First-principles data

Au3FrSeS [Cm, No. 8] | PBEsol | theoretical density: 8.574 g cm⁻³ | mean NN distance: 2.581 Å | average distance d_avg from Se to the 3 nearest atoms: 2.436 Å | average distance d_avg from S to the 3 nearest atoms: 2.324 Å
cubic magnesium hexafluorozirconate | PBEsol | static dielectric constant ε0: 5.6
PbZr2Ba3O9 [P-3m1, No. 164] | vdW-DF-cx (remark: doubtful) | mh* (harmonic average over directions): 1.227 mₑ
Hg4ZnSSeTe3 [Cm, No. 8] | Stillinger-Weber (force field) | incompressibility: 50 GPa
K2AgLiTeSe [I212121] | HSE06 | lowest zone-centre optic mode frequency (negative when imaginary): 48.07 1/cm
W8TiTa [P-1, No. 2] | EAM (force field) | average volume per atom: 16.2 Å³ per atom
Sn3Se3S2Te [P1] | r2SCAN+rVV10 (remark: doubtful) | electron band mass: 0.33 mₑ
BeCd3Se2Te2 [Cmm2] | r2SCAN | electron band mass: 0.13 mₑ
PbMg2SiSb4 [I-4, No. 82], biaxial ε∥ = -1.6%, (001) plane | r2SCAN | average volume per atom: 32.8 Å³ per atom
PbGa2MgN4 [I-42m, No. 121] | r2SCAN | single-crystal elastic constant C13: 121.9 GPa | single-crystal elastic constant C33: 222.2 GPa | single-crystal elastic constant C44: 108.8 GPa | Poisson's ratio (Voigt–Reuss–Hill average): 0.285 | longitudinal wave velocity of the polycrystalline aggregate: 6.114 km s⁻¹ | shear sound speed (polycrystalline): 3.351 km s⁻¹
NaBC [P63/mmc, No. 194] | HSE06 | average volume per atom: 9.5 Å³ per atom
Mg2Y3Sn [P-3m1] | r2SCAN | formation energy: -0.40 eV/atom
SnTaBa2O6 [P4/mmm, No. 123], uniaxially strained by +1.5% along [110] | r2SCAN+SOC | electronic DOS in a window of about ±0.2 eV centered on the Fermi energy: 0.100 states/eV per atom | ΔE vs. the undeformed cell: 2.218 meV atom⁻¹ | longitudinal stress in uniaxial tension (+) or compression (−): 3.266 GPa
InZn2Cu3Hf3Mg3 [Imm2, No. 44] | PET-MAD-S 1.6 (machine-learned potential) | average volume per atom: 16.9 Å³ per atom
SnNb4Zr4Ge3 [Amm2, No. 38] | PET-OMat-S (machine-learned potential) | incompressibility: 136 GPa
hexagonal titanium diboride, biaxial ε∥ = +1.2%, (10-10) plane | HSEsol | average volume per atom: 8.4 Å³ per atom; vs observed: unstrained TiB2 (P6/mmm): volume 8.59 Å³/atom (diffraction)